Simulation summary

Calculations on In2Ga intermetallic [Fmmm] (Fmm2 ordered phase) with GGA-PBE yield a theoretical VBM–CBM gap of 0.00 eV.
In experiments on BaS3 (P-421m), the optical gap is 2.6 eV (give or take 0.1, at room temperature, from a Tauc plot of transmittance, on a polycrystalline film). Calculations on BaS3 (barium trisulfide) [P-421m] with HSE06@PBE yield a theoretical VBM–CBM gap of 2.40 eV.